First-principles data

When MoTe2 (P63/mmc) at ambient pressure is measured, the smallest direct gap is 1.06 eV (spectroscopic ellipsometry). We ran DFT (LDA) on 2H-MoTe2 (at 1 gigapascals) and found that its calculated minimum direct energy gap is 0.989 eV.
We ran PET-OMat-S+D3(BJ) (machine-learned potential) on CaMg2PBi [No. 156] and found that its single-crystal elastic constant C44 is 36.73 GPa.
We ran DFT-HSE06 on Al5P3As2 [No. 160] and found that its calculated minimum direct energy gap is 2.914 eV.
We ran r2SCAN+D3(BJ) on TaWMo2Se8 [Pmm2] and found that its volume per atom is 20.8 A^3/atom.
Experiment gives InSb (F-43m) a shear modulus of 22.1 GPa (isotropic average of measured elastic constants). Experiment gives InSb (zincblende, F-43m) a Young's modulus of 61.9 GPa (isotropic polycrystal average). We ran DFT-PBEsol on wurtzite InSb [P63mc] and found that its Voigt–Reuss–Hill shear modulus is 20.21 GPa, its Young's modulus (Voigt–Reuss–Hill average) is 52.39 GPa, its single-crystal elastic constant C11 is 71.84 GPa, its single-crystal elastic constant C12 is 31.66 GPa, its single-crystal elastic constant C13 is 23.42 GPa and its single-crystal elastic constant C33 is 84.98 GPa.
We ran MACE-MPA-0+D3(BJ) (machine-learned potential) on SnSb2O6 [No. 146] ([11-20] axis strained uniaxially by +0.5%) and found that its E_strained − E_unstrained is -0.017 meV atom⁻¹ and its axial stress under uniaxial loading (tensile positive) is -0.070 GPa.
When ZrNbCN [No. 123] is calculated with DFT-PBE, the N(E) within ~0.2 eV of EF is 0.361 states/eV per atom and the average vF is 7.836 10⁵ m/s.
We ran DFT (LDA) on a free-standing 2D crystal of ZrSn3S8 (+1.5% in-plane uniaxial strain perpendicular to the shortest lattice vector, other dimensions fixed) and found that its calculated minimum direct energy gap is 1.025 eV.
We ran DFT-PBEsol on Nb6AlP [No. 200] and found that its volume per atom is 16.3 A^3/atom.
We ran rev-vdW-DF2 on Ti2SiGe [No. 47] (+1% (001) biaxial strain, out-of-plane dimension fixed) and found that its calculated VBM–CBM gap is 0.00 eV.
We ran DFT-PBE on KLaRuO4 [No. 107] (under biaxial strain of +1.5% in the (001) plane) and found that its volume per atom is 14.2 A^3/atom.
We ran PET-OMat-S (machine-learned potential) on WNiSi4 [No. 12] and found that its Voigt–Reuss–Hill shear modulus is 59.80 GPa, its Young's modulus (Voigt–Reuss–Hill average) is 159.7 GPa, its Poisson's ratio (Hill) is 0.336, its isotropic aggregate VP is 5.949 km s⁻¹, its polycrystalline shear wave velocity is 2.960 km s⁻¹ and its Debye temperature from elastic constants is 406.5 K.